DFT results

* ScCuCdAl (F-43m, No. 216): PET-OMat-S (machine-learned potential) GH 33.69 GPa, E_VRH 88.62 GPa, C11 99.61 GPa, C12 70.03 GPa, C44 57.90 GPa, Poisson's ratio νH in the Hill approximation 0.315
* LiIr2Tl (P63/mmc, No. 194): DFT (PBEsol) formation energy per atom 0.3 eV/atom
* GaGeTe, sheet: DFT (PBE) calculated band-gap energy 0.7 eV
* GaBi (P4/mmm, No. 123): SCAN (remark: doubtful: it relaxed to a cell whose proportions differ from the given one's by over 8%) formation energy per atom 0.2 eV/atom
* weberite-type Y3TaO7 (C2221, No. 20): DFT (PBEsol) V/N 13 Å³ per atom; vs expt.: volume = 13.17 Å³/atom (diffraction)
* stannite Cu2HgGeS4 (I-42m, No. 121): SevenNet-0+D3(BJ) (machine-learned potential) V/N 20 Å³ per atom; vs expt.: volume = 19.84 Å³/atom (diffraction)
* wurtzite GaSb (P63mc): PET-OMat-S (machine-learned potential) formation energy per atom -0.1 eV/atom; vs expt.: GaSb (F-43m): formation enthalpy = -0.217 eV/atom (298 K)
* HfTi3O8 (C2/m): optB88-vdW V/N 11 Å³ per atom